DFT-r2SCAN gives hexagonal LiO (uniaxial strain ε = -0.5% along [11-20]) an electron effective mass m* of 0.88 m_e. PET-OMAD-S (machine-learned potential) gives Cs2SnBr2I4 (space group Imm2) (uniaxial strain ε = -0.8% along [001]) an atomic volume of 40.5 Å³ per atom. revPBE predicts that SrCaZr2O6 (space group P4/mmm) has an electron effective mass m* of 0.52 m_e. DFT-PBEsol predicts that 4H-Au (uniaxial strain ε = +1.5% along [0001]) has a mean magnitude of the group velocity on the Fermi surface of 12.97 10⁵ m/s, a strain energy E_s of 1.016 meV per atom and a σ_uniaxial (tensile > 0) of 1.609 GPa. DFT-r2SCAN gives CdIn2 (space group Fm-3m) a density of states N(E) averaged over approximately E_F ± 0.2 eV of 0.369 states/eV per atom. DFT-PBE predicts that YV2CoH6 (space group Amm2) has a theoretical electronic band gap of 0.00 eV. HSE06@PBE predicts that ordered Cd0.75Hg0.25Te (space group P3m1) (+1% isotropic strain within the (0001) plane) has a theoretical electronic band gap of 0.85 eV. In experiments on Cd0.75Hg0.25Te (alloy, F-43m), the optical gap is 1.03 eV (film, electrodeposited, annealed at 300 C, optical absorption). DFT (LDA) predicts that Fe2P-type Pd2Si (-1% isotropic strain within the (0001) plane) has an atomic volume of 13.5 Å³ per atom. Experiment gives unstrained Pd2Si (P-62m) a volume of 13.94 Å³/atom (diffraction). DFT-PBEsol gives CsFeBr4 (space group P4/mmm) a magnetic moment of 0.00 μB per atom. DFT-PBEsol predicts that Hf2ZrSi3N8 (space group P1) (-1% isotropic strain within the (010) plane) has a hole eff. mass (directional harmonic avg.) of 1.458 m_e, a strain energy E_s of 2.315 meV per atom and an avg. in-plane stress (+ = tension) of -3.106 GPa. SCAN gives CoPdNi2 (space group I4/mmm) a density of states N(E) averaged over approximately E_F ± 0.2 eV of 1.175 states/eV per atom, a mean magnitude of the group velocity on the Fermi surface of 2.889 10⁵ m/s, a spin polarisation of the electronic states near the Fermi level of -76.58 % and a largest local magnetic moment (spin contribution) of 2.123 Bohr magnetons. PET-MAD-S 1.6 (machine-learned potential) predicts that ZnSe (space group P6_3/mmc) (remark: doubtful: it includes the strain energy of another functional's geometry) has a total energy per atom referenced to the zinc-blende (B3) structure of 339.9 meV per atom. DFT-PBEsol gives FeCoSi4 (space group R-3m) ((0001)-plane biaxial strain: +2.4%, cell clamped out of plane) a density of states N(E) averaged over approximately E_F ± 0.2 eV of 0.615 states/eV per atom and an avg. in-plane stress (+ = tension) of 9.190 GPa. PET-MAD-S 1.6 (machine-learned potential) gives ZrTa5CN5 (space group P3m1) a bulk elastic modulus of 258 GPa. PBE+U gives Rb3LiV2O7 (space group C2221) a lattice parameter a of 6.615 Å, a b-axis length of 9.923 Å and a lattice parameter c of 14.56 Å. DFT-PBEsol gives PbS2O5 (space group P2_1/c) (+1% isotropic strain within the (001) plane) a lattice parameter a of 4.519 Å, a b-axis length of 9.354 Å, a lattice parameter c of 11.94 Å, a ρ of 4.882 g/cc, a mean distance to the closest neighbouring atom of 1.654 Å and a shortest Pb nearest-neighbour distance of 2.484 Å. DFT-r2SCAN predicts that MnLi (space group Pm-3m) (on the lattice of MnV) has a magnetic moment of 1.80 μB per atom. MACE-MPA-0 (machine-learned potential) predicts that tetragonal CuMnAs (+1.5% isotropic strain within the (001) plane) has an atomic volume of 14.9 Å³ per atom. AM05 gives Hf3Co3GeSi2 (space group P-6) an atomic volume of 14.2 Å³ per atom. DFT-PBEsol gives a nanosheet of ordered Sn0.5Ge0.5S0.5Se0.5 (remark: doubtful: the k-points may have missed a band edge, or a crossing of bands) an E_vac − E_CBM of 3.78 eV. DFT-PBEsol predicts that K2TiTeO6 (space group Amm2) has an atomic volume of 12.3 Å³ per atom. PET-MAD-S 1.6 (machine-learned potential) gives ordered YSc0.5Al0.5N2 (space group P2/m) a shear modulus (VRH average) of 111.0 GPa, an isotropic Young's modulus in the Voigt–Reuss–Hill (VRH) scheme of 274.9 GPa, a Voigt-Reuss-Hill Poisson ratio ν_VRH of 0.238, a longitudinal wave speed c_L in a polycrystal of 7.905 km s⁻¹, a polycrystalline shear wave velocity of 4.637 km s⁻¹ and a Debye temperature derived from elastic moduli of 663.2 K. DFT-PBEsol predicts that ZrTaSi (space group Ima2) has an atomic volume of 17.2 Å³ per atom. PBE+D3(BJ) gives rhombohedral Sb2Se3 (space group R-3m) a single-crystal elastic constant C44 of 29.93 GPa.